DFT results

F3HgTl in Pnma, no. 62 by HSE06 -> theoretical band gap 3.74 eV
LuNaO2 in I41/amd, no. 141 by HSE06 -> theoretical band gap 5.73 eV
CsSn2I5 in P4/mmm by r2SCAN+rVV10 -> theoretical band gap 0.50 eV
Ba2CaO6W in Fm-3m, no. 225 by PBE0 -> theoretical band gap 5.07 eV [experiment: Ba2CaO6W (I4/m): optical gap = 3.6 eV (at room temperature, from the onset of optical absorption)]
AlBeIr2 in Fm-3m, no. 225 by r2SCAN -> theoretical band gap 0.00 eV
AlCl6Lu in R3, no. 146 by HSE06 -> theoretical band gap 6.23 eV
Fe6LiN2Pd in Cm, no. 8 by r2SCAN -> theoretical band gap 0.00 eV
N2SeTh2 in P-3m1, no. 164 by GW (G0W0 from r2SCAN) -> theoretical band gap 2.54 eV
Mg2TiNb8O16 in P2 by r2SCANh -> theoretical band gap 0.80 eV
CeN2Sr in R-3m, no. 166 by HSE06 -> theoretical band gap 0.85 eV
Hg2Fe3O2F7 in C2/m by r2SCAN+U -> theoretical band gap 1.92 eV
Ba2LuO6Ta in I4/mmm, no. 139 by HSE06 -> theoretical band gap 4.92 eV